Simulation summary

According to PBEsol, Hf2TiCo3Ge2Si (Pm) has a DOS within ~0.4 eV of EF of 0.682 states/eV per atom, a near-EF spin polarization of 1.49 % and an excess enthalpy over a mechanical mixture of P3 Ti3Co3Ge2Si and P3 Hf3Co3Ge2Si of -0.740 meV atom⁻¹.
At the r²SCAN+D3(BJ) level, Al replacing Ge in ordered Ge1.5Si1.5N4 (P-6, No. 174) (1 in 6) (remark: doubtful: the moment doesn't fit the electron count, so bands are partly filled on this k-mesh) shows a M_tot per cell of 0.852 Bohr magnetons and a maximum spin magnetic moment on a single atom of 0.222 Bohr magnetons.
At the HSE06@PBE level, a neutral missing Hf atom in scheelite-type hafnium germanate (24-atom cell) shows a calculated max. energy gap near EF of 5.776 eV and a calculated energy of the lowest unoccupied state relative to the highest occupied state of 5.776 eV.
According to PBEsol, ordered W0.8Mo0.2 (C2/m, No. 12) has a shortest interatomic distance of 2.723 Å.
According to non-SCC DFTB+LJ (tight binding), the (10-10) surface plane of wurtzite boron nitride (11.0 Å film) has a calculated minimum direct energy gap of 5.332 eV. In experiments on BN (hexagonal (layered), P63/mmc), the smallest direct gap is 6.42 eV (film, 300 K, photocurrent excitation spectroscopy).
According to PET-MAD-S 1.6 (machine-learned potential), the (11-20) surface plane of InBP2 (R3m, No. 160) (3.7 Å film) has a surface energy per unit area of 0.2 J/m^2.
At the MACE-MPA-0+D3(BJ) (machine-learned potential) level, ordered SnS0.75Se1.25 (Cm, No. 8) shows an isotropic shear modulus μ (Hill approximation) of 19.03 GPa, a Young's modulus (Voigt–Reuss–Hill average) of 47.34 GPa and a νH of 0.244.
At the HSE06@PBE level, a (110)-oriented film of ZrSnS4 (about 8 Å thick ({100} on the underlying cubic axes), with Se for the outermost S) shows a conduction band minimum below the vacuum level of 4.9 eV.